DFT results

compound & space group & case & lab value & theory & remark & result \\
\hline
Y$_3$Ga$_2$Al$_3$N$_8$ & Pm & - & - & DFT (PBEsol) & - & electron effective mass 0.25 m_e \\
LiNbO3-type lithium metatantalate & - & - & formation enthalpy = -1419.2 kJ/mol, or -2.9418 eV/atom (hexagonal, 298 K) & DFT-LDA & doubtful: it includes the strain energy of another functional's geometry & formation energy -3.15 eV/atom \\
ordered SnS$_{1.6}$Se$_{0.4}$ & P$\bar{3}$m1 & P$\bar{3}$m1-ordered, unlike-pair fraction 10% & - & HSE06@PBE & - & theoretical smallest direct gap 1.910 eV \\
Pb$_2$TeSeO$_6$ & Pm & - & - & SevenNet-l3i5 (machine-learned potential) & - & lowest optical phonon at the zone centre (negative if imaginary) 45.16 cm⁻¹ \\
Rb5PI2 & P4/mmm & at 0.5 GPa & - & PBE+D3(BJ) & - & volume 51.7 Å³/atom \\
CrNbN$_2$ & P4/mmm & -0.8% axial strain in the [001] direction & - & DFT (PBE) & - & magnetic moment 0.55 μB/atom \\
ordered In$_{0.75}$Al$_{0.25}$As & Cm & -1% axial strain in the [100] direction & - & PET-MAD-S 1.6+D3(BJ) (machine-learned potential) & - & volume 26.4 Å³/atom \\
Lu2FeGe3 & P63/mmc & - & - & DFT (PBE) & - & lattice constant a 8.294 Å; lattice constant c 7.584 Å \\
Co & Fm-3m & - & C11 = 225 GPa (298 K), C12 = 160 GPa (298 K), Poisson's ratio = 0.337 (β (fcc), 298 K); Co (P63/mmc): longitudinal speed of sound = 5.88 km/s (293 K) & DFT (PBEsol) & doubtful & elastic constant C11 326.0 GPa; elastic constant C12 192.5 GPa; Poisson's ratio (Hill average) 0.293; longitudinal speed of sound in a polycrystal 6.421 km/s \\
Nb3W3C5 & Cm & - & - & DFT (PBE) & - & volume 11.7 Å³/atom \\
HfTi3Si4 & P21/m & P21/m order with 40% unlike pairs & - & r2SCAN meta-GGA & - & volume 15.3 Å³/atom \\
WMoS$_2$Se$_2$ & P$\bar{6}$m2 & ε$_{biax}$ = +1.5% in the (0001) plane & WMoS2Se2 (alloy, P63/mmc): optical gap = 1.74 eV (nanostructure, UV-Vis absorbance) & DFT (PBEsol) & - & theoretical smallest direct gap 0.519 eV \\